First-principles data

ordered Zr2.5Ti0.5Sn (space group Pm) by PET-OMAD-S (machine-learned potential) → volume 20.9 Å³ per atom
YbPtGe (space group Pnma), (010) surface, 6.5 Å film by r2SCAN+D3(BJ)-ATM → computed band gap 0.00 eV; vs experimental value: bulk YbPtGe (Pnma): band gap 0 eV (a metal, no gap)
YFe4Si2 (1 0 0) (space group P42/mnm), film thickness 3.5 Å by r2SCAN meta-GGA (remark: doubtful) → spin polarisation near the Fermi level -35.05 %
HfTiNi2Si2 (space group R3m), (11-20) surface, 7.9 Å film by DFT (PBEsol) → electron affinity 3.99 eV